crystal  space group  system  method  remark  result  experimental value
AsGa₂AlN₄  P4̄m2  at 12 GPa  PBEsol  -  lattice constant a 3.136 Å; cell parameter along the c axis 9.237 Å; theoretical density 5.435 g/cm^3; mean nearest-neighbor separation 1.919 Å; minimum distance from As to its nearest neighbors 2.105 Å; distance from As to its farthest first-shell neighbor 2.105 Å  -
HfTaZrN₃  P3m1  -  PET-OMat-S (machine-learned potential)  -  cell volume per atom 11 Å^3/atom  -
TiMoCo₄  F4̄3m  -  EAM (force field)  without LO-TO splitting  highest Γ-point phonon frequency 416 1/cm  -
Hg2ZnTe3  C2  -1% biaxial strain in the (100) plane  PBEsol  -  distance from Te to its farthest first-shell neighbor 3.057 Å; ε⊥ (normal to the (100) plane) 0.856 %  -
Pt₂Ni₂GeSi₃  Pm  -  PW91  -  ΔHf -0.5 eV atom⁻¹  -
ZrTiS₄  P4/nbm  started as Pban  GFN1-xTB (tight binding)  -  cell volume per atom 19 Å^3/atom  -
Ti₅RuAl₁₀  P4mm  -  r²SCAN  -  cell volume per atom 15 Å^3/atom  -
cubic LaAlO₃  Pm3̄m  +2% uniaxial strain along [110]  PBE  -  energy difference ΔE with respect to the unstrained lattice 4.307 meV per atom; uniaxial stress (+ tensile, − compressive) 6.181 GPa  -
CuCrO2  R-3m  -  PBE  not the ground state  net spin moment 0.8 μ_B/atom  -
monoclinic K₂SnCl₆  -  -  SCAN  -  calculated direct gap Eg,dir 3.314 eV  -
sphalerite (ZnS)  -  -2% uniaxial strain along [111]  Stillinger-Weber (force field)  -  cell volume per atom 20 Å^3/atom  unstrained ZnS (F-43m): volume = 19.84 Å³/atom (diffraction)
fluorite-type NiSi₂  -  +5.4% shear strain between [001] and [110]  GFN1-xTB (tight binding)  -  energy difference ΔE with respect to the unstrained lattice 2.813 meV per atom; τ_shear 0.779 GPa  -
NbSb₂  C2/m  +1.6% biaxial strain in the (010) plane  r²SCAN  doubtful  D(E) averaged from about 0.2 eV below to about 0.2 eV above EF 0.140 states/eV per atom  -
zinc-blende GaP  F-43m  +1.6% biaxial strain in the (001) plane  PBE+D3  -  cell volume per atom 21 Å^3/atom  unstrained GaP (F-43m): volume = 20.24 Å³/atom (diffraction)
In2GaAlSb4  P3m1  +1.2% biaxial strain in the (0001) plane  PBEsol  -  calculated band-gap energy 0.0 eV  -
WMo3S8  Pmm2  +3% biaxial strain in the (010) plane  rev-vdW-DF2  -  cell volume per atom 19 Å^3/atom  -
3R-GaSe  -  -2% biaxial strain in the (0001) plane  PBE+D3(BJ)  without LO-TO splitting  highest Γ-point phonon frequency 310 1/cm  unstrained GaSe (γ, R3m): highest zone-centre phonon = 307.4 cm⁻¹ (single crystal, 298 K, A1 mode, Raman scattering)
fcc Ir  Fm-3m  -  PBE  -  D(E) averaged from about 0.2 eV below to about 0.2 eV above EF 0.962 states/eV per atom; Fermi velocity averaged over the Fermi surface 7.588 10⁵ m/s; shear modulus (VRH average) 224.2 GPa; polycrystalline Young's modulus (Hill) 554.0 GPa; stiffness matrix element C11 589.5 GPa; stiffness matrix element C12 228.7 GPa  shear modulus = 209 GPa (polycrystal, 298 K), Young's modulus = 517 GPa (fcc, 293 K, static), C11 = 600 GPa (fcc, 298 K, adiabatic), C12 = 242 GPa (fcc, 298 K)
CdSnO3  R32  -  HSE06@PBE  -  calculated band-gap energy 1.9 eV  CdSnO3 (Pnma): band gap = 3.0 eV (powder)
Al₄PN₃  P4̄3m  -  r2SCAN+SOC  without LO-TO splitting  highest Γ-point phonon frequency 603 1/cm  -
HfZrSe4  -  sheet, +3% biaxial strain in its plane  PBE  -  ionization energy 5.8 eV  -
W₂Mo₃  C2/m  +2% uniaxial strain along [001]  optB86b-vdW  -  calculated band-gap energy 0.0 eV  -
Ti₃Mo₃Al₄  Amm2  -  optB88-vdW  -  D(E) averaged from about 0.2 eV below to about 0.2 eV above EF 0.463 states/eV per atom  -
LaNiGa₂  Cmmm  -  PBE  -  cell volume per atom 20 Å^3/atom  -
Ge₅Si  Imm2  -  PBEsol  without LO-TO splitting  highest Γ-point phonon frequency 388 1/cm  -
hollandite KRu₄O₈  -  +1% uniaxial strain along [001]  PBE  -  D(E) averaged from about 0.4 eV below to about 0.4 eV above EF 0.673 states/eV per atom; energy difference ΔE with respect to the unstrained lattice 1.080 meV per atom; uniaxial stress (+ tensile, − compressive) 3.280 GPa  -
Sb2RhCoO6  P4mm  -  LDA  -  calculated band-gap energy 0.0 eV  -
MgZnSn₂O₆  R3  at 6 GPa  PBEsol  -  static dielectric constant 12  -
HfZr2TiO8  Cmmm  -2% biaxial strain in the (001) plane  PBE  -  lattice constant a 6.676 Å; b-axis length 6.705 Å; cell parameter along the c axis 6.459 Å; theoretical density 6.166 g/cm^3; mean nearest-neighbor separation 2.016 Å; minimum distance from Zr to its nearest neighbors 2.086 Å  -
AuScSe₂  P3m1  -  PBEsol  -  ΔHf -0.9 eV atom⁻¹  -
Pb₂AlTaO₆  P4/mmm  -  SevenNet-l3i5+D3(BJ) (machine-learned potential)  -  cell volume per atom 12 Å^3/atom  -
Ba₂ScNbO₆  Pmm2  +2.4% biaxial strain in the (010) plane  PBEsol  -  cell volume per atom 14 Å^3/atom  -